1. rhombohedral Sc2InLaO6 (R3), in the LaYSc2O6 lattice: PW91 computed direct band gap 3.058 eV
2. MoNbN2 (P4/mmm): PET-MAD-S 1.6 (machine-learned potential) cell volume per atom 10.5 Å^3/atom
3. A7 Sb, +1% uniaxial strain parallel to [11-20]: PET-OMAD-S (machine-learned potential) lowest zone-centre optic mode frequency (negative when imaginary) 86.57 1/cm
4. orthorhombic GaInTe2 (I222), biaxially strained by +1.2% in the (001) plane: PBEsol unit-cell parameter a 6.911 Å, cell length b 8.204 Å, lattice constant c 8.076 Å, D_calc 6.379 g/cm³, mean NN distance 2.869 Å, d_min(In–first shell) 2.816 Å
5. hexagonal PbGaTi6 (P-6m2): PBE (remark: without LO-TO splitting) highest optical phonon frequency at Γ 267 1/cm
6. Au4N3Cl3 (C2): PET-OMat-S (machine-learned potential) Voigt–Reuss–Hill shear modulus 20.52 GPa, polycrystalline Young's modulus (Hill) 52.73 GPa
7. TaCrN2 (P4/mmm): LDA net magnetic moment μ 0.58 Bohr magnetons per atom
8. orthorhombic WZrGeSi3 (Amm2): PET-OMAD-S (machine-learned potential) (remark: without LO-TO splitting) highest optical phonon frequency at Γ 342 1/cm
9. tetragonal FeYSi (P4/nmm): PBEsol ΔE_f -0.72 eV per atom
10. orthorhombic Cs3Cl2Br (Immm), [100] axis strained by -3.6%, remaining dimensions unchanged: HSE06 computed direct band gap 5.929 eV
11. rhombohedral Cd2STe (R3m): PBE cell volume per atom 31.4 Å^3/atom
12. rhombohedral AlYO3 (R32): HSE06@PBE computed band gap E_g 6.21 eV
13. trigonal ScLaO3 (P3m1): HSEsol computed direct band gap 5.200 eV; vs measured: ScLaO3 (Pnma): band gap = 6.0 eV (onset of optical conductivity)
14. CdNiO2 (P3m1): r²SCAN ΔE_f -0.90 eV per atom
15. cubic Ga4As3P (P-43m), in the In4As3P lattice: PBE+D3(BJ) (remark: doubtful; without LO-TO splitting) highest optical phonon frequency at Γ 241 1/cm
16. rhombohedral Zn5MgO6 (R3): PBE+D3(BJ) (remark: doubtful: it includes the strain energy of another functional's geometry) ΔE_f -1.64 eV per atom
17. fluorite-type CoSi2 (Fm-3m), -0.75% biaxial strain in the (111) plane: PBE D(E) averaged from about 0.2 eV below to about 0.2 eV above E_F 0.348 states/eV per atom, average band velocity magnitude at E_F 7.377 10⁵ m/s, E(ε) − E(0) 1.520 meV atom⁻¹, average in-plane stress (σ_xx + σ_yy)/2 (tensile > 0) -2.451 GPa
18. baddeleyite (ZrO2): r²SCAN energy relative to the fluorite phase -55.57 meV atom⁻¹
19. hexagonal SiO2 (P6_222): HSE06@PBE computed band gap E_g 7.45 eV; vs measured: SiO2 (quartz, P3121): band gap = 9.0 eV (approximate)
20. orthorhombic Sn2CuAuNi4 (Amm2), +0.5% uniaxial strain parallel to [100]: PBEsol unit-cell parameter a 4.327 Å, cell length b 5.599 Å, lattice constant c 8.996 Å, D_calc 11.16 g/cm³, mean NN distance 2.565 Å, d_min(Cu–first shell) 2.549 Å
21. ZrWMo2N4 (P-3m1): PBE (remark: doubtful: the k-mesh, or the interpolation on it, may be too coarse) D(E) averaged from about 0.2 eV below to about 0.2 eV above E_F 0.392 states/eV per atom
22. monoclinic Ge5Sn7 (Cm): r²SCAN (remark: doubtful: it includes the strain energy of another functional's geometry) ΔE_f 0.08 eV per atom
23. rhombohedral ScGdTe2 (R-3m), -1.6% uniaxial strain parallel to [1-100]: PBE average band velocity magnitude at E_F 3.023 10⁵ m/s, maximum atom-resolved spin moment 6.848 μB
24. monoclinic Ni3PtSi4 (Pm), biaxially strained by -0.5% in the (001) plane: PBEsol D(E) averaged from about 0.2 eV below to about 0.2 eV above E_F 0.294 states/eV per atom, E(ε) − E(0) 0.596 meV atom⁻¹, average in-plane stress (σ_xx + σ_yy)/2 (tensile > 0) -1.537 GPa
25. monoclinic PtSn2S5Se (Cm), ε_biax = +3% in the (100) plane, all other strains zero: HSE06@PBE computed band gap E_g 1.52 eV
26. orthorhombic HfGeSi2O8 (Imm2), biaxially strained by +2% in the (001) plane: PBEsol electron effective mass 0.36 mₑ
27. orthorhombic InCl (Cmcm), -2.4% uniaxial strain parallel to [010]: PBEsol distance from indium to the furthest atom in its first coordination sphere 3.312 Å, mean lateral strain ε_lat 0.700 %
28. orthorhombic In2Ca2O5 (Ima2): r²SCAN cell volume per atom 14.2 Å^3/atom
29. BaCaTi2O6 (P4mm), +3% biaxial strain in the (001) plane: MS2 (remark: doubtful) electron effective mass 0.68 mₑ
30. tetragonal TiAl2PbO6 (I-42m), under 10 GPa pressure: LDA computed band gap E_g 0.74 eV
31. rhombohedral Hg3CdMg2O6 (R3): HSE06 computed band gap E_g 0.73 eV
32. Ag2Ti7Mn2O19 (C2/m): r²SCAN maximum atom-resolved spin moment 3.050 μB